{"compound": "O9 Ti2 V4", "space_group": "C2/c, monoclinic", "method": "r²SCAN+U+rVV10", "enthalpy of formation [eV per atom]": -2.77}
{"compound": "Hg1 Mg1 S1 Se1", "space_group": "R3m, rhombohedral", "system": "fluorine in an interstitial position", "method": "the study of a defect (r²SCAN+rVV10, against HSE06's band edges)", "defect formation energy at mid-gap under the most favorable growth conditions [eV]": 0.46, "formation energy of the interstitial with the Fermi level at midgap, referenced to the pure element [eV]": -3.66}
{"compound": "Cd1 Hg2 Se2 Te1", "space_group": "Imm2, orthorhombic", "method": "r²SCAN+rVV10", "compression modulus [GPa]": 49}
{"compound": "Ca2 Mn1 Nd2 Ni1 O8", "space_group": "Cmme, orthorhombic", "method": "r2SCAN", "enthalpy of formation [eV per atom]": -2.86}
{"compound": "CuAlO2", "space_group": "R-3m", "system": "no spin", "measured": "CuAlO2 (rhombohedral, R-3m): density = 5.104 g/cm³ (X-ray)", "method": "r2SCAN", "density [g/cm^3]": 5.51, "atomisation energy per atom [eV per atom]": 5.30}
{"compound": "Ba1 O9 Ti4", "space_group": "Pmmn, orthorhombic", "measured": "highest zone-centre phonon = 847 cm⁻¹ (polycrystal, 295 K, Raman)", "method": "r2SCAN", "remark": "without LO-TO splitting", "maximum zone-center phonon frequency (no LO-TO splitting) [cm-1]": 884}
{"compound": "Lu2 O4 Pd1", "space_group": "P21/c, monoclinic", "method": "r2SCAN", "net magnetization [μ_B/atom]": 0.00}
{"compound": "Al2 In1 P3", "space_group": "Cc, monoclinic", "method": "HSE06", "computed lowest direct bandgap [eV]": 2.49, "computed electronic band gap E_g with SOC included [eV]": 2.28}
{"compound": "La3 Ni3 Si7", "space_group": "Amm2, orthorhombic", "method": "r2SCAN", "average energy of a set of vacancies [eV]": 1.28}
{"compound": "InGaO3 II", "method": "r2SCAN", "electronic contribution to the dielectric constant from r2SCAN": 4.09}
{"compound": "B9 Mg1 N1", "space_group": "R-3m, rhombohedral", "system": "chlorine in an interstitial position", "method": "r²SCAN, against HSE06's band edges", "donor level below the CBM [eV]": 0.83, "acceptor level above the VBM [eV]": 1.65, "depth ΔE of the deepest defect level from the closer of E_c and E_v [eV]": 0.83}
{"compound": "sulvanite-type Cu3VSe4", "method": "PBEsol", "enthalpy of formation [eV per atom]": -0.46}
{"compound": "Ga2 Mg1 Te4", "space_group": "I-4, tetragonal", "method": "DD-r²SCANH with spin-orbit coupling", "DD-r²SCANH direct–fundamental gap difference E_g,dir − E_g [eV]": 0.18}
{"compound": "Pt1 Sb1 Te1", "space_group": "Pbca, orthorhombic", "method": "r²SCAN+rVV10", "compression modulus [GPa]": 104}
{"compound": "In5 K1 S8", "space_group": "C2/m, monoclinic", "method": "HSE06", "computed VBM–CBM gap [eV]": 2.39}
{"compound": "olivine-type Mg2SiS4", "space_group": "Pnma", "system": "no spin", "method": "r²SCAN+rVV10", "enthalpy of formation [eV per atom]": -1.34}
{"compound": "Cu2 Se4 Si1 Zn1", "space_group": "I-4, tetragonal", "method": "HSE06+D3", "V/N [Å³ per atom]": 20.5}
{"compound": "Cd2Sb2O7", "space_group": "Fd-3m", "method": "HSE06", "computed lowest direct bandgap [eV]": 2.38}
{"compound": "Ac3 Al1 Se6", "space_group": "Cmc21, orthorhombic", "system": "(110)-oriented surface", "method": "r²SCAN+rVV10", "χ (semilocal DFT) [eV]": 3.10, "IE (semilocal DFT) [eV]": 5.50}
{"compound": "Cu7 Ga8 Li1 O16", "space_group": "P1, triclinic", "system": "(100)-oriented surface", "method": "r2SCAN", "surface energy σ [J/m^2]": 1.00}
{"compound": "Co3 Mg2 Si1", "space_group": "P63/mmc, hexagonal", "system": "(11-22)-oriented surface", "method": "r2SCAN", "work function Φ [eV]": 4.04}
{"compound": "Mg5 S4 Se1", "space_group": "R-3m, rhombohedral", "method": "G0W0@r²SCAN (with r²SCAN's spin-orbit coupling added)", "computed direct QP gap (G₀W₀+SOC) [eV]": 4.62, "lowest direct bandgap relative to the fundamental bandgap (one-shot GW with spin-orbit interaction) [eV]": 0.88}
{"compound": "BeGeP2", "space_group": "I-42d", "method": "r²SCAN+rVV10", "shear modulus [GPa]": 71, "elastic modulus (E) [GPa]": 170}
{"compound": "C6 F4 O2", "space_group": "P21/c, monoclinic", "system": "(11-2)-oriented surface", "method": "r²SCAN+rVV10", "surface energy σ [J/m^2]": 0.19}